Calculated properties

Compound, Symmetry, Functional, Result, expt.
AgFeGe2O6, "C2/c, No. 15", r²SCAN+U, calculated minimum direct energy gap 2.22 eV, -
Co4Si14Yb5, "P21/c, No. 14", r2SCAN, volume 15.9 Å³/atom, volume = 15.66 Å³/atom (diffraction)
NaCl-type LaO, -, r2SCAN, 5d-projected electron count per La site in the occupied bands 1.6; band center ε_5d − EF of occupied La states -3.23 eV; 4f-projected electron count per La site in the occupied bands 0.2; band center ε_4f − EF of occupied La states -2.85 eV; 2p-projected electron count per O site in the occupied bands 4.7; band center ε_2p − EF of occupied O states -5.35 eV, -
Li8O6Pt, "R-3, No. 148", r2SCAN, C15 -13.1 GPa, -